When In2O3 (R-3c) is measured, the volume is 12.61 Å³/atom (diffraction). According to PET-OMat-S (machine-learned potential), Rh2O3(II)-type indium oxide has a mean atomic volume of 13 Å3/atom. According to rigid-ion Morse (force field), rhombohedral ordered Si0.75Ge0.25O2 (space group R-3) ((0001)-plane biaxial strain: +3%) has a mean atomic volume of 8 Å3/atom. In experiments on InSb (F-43m), the volume is 33.85 Å³/atom (diffraction). At the LDA level, wurtzite indium antimonide shows a mean atomic volume of 33 Å3/atom. At the PBEsol level, orthorhombic ordered W0.25Mo0.75 (space group Cmmm) (uniaxial [010] strain of -3%) shows a mean atomic volume of 15 Å3/atom.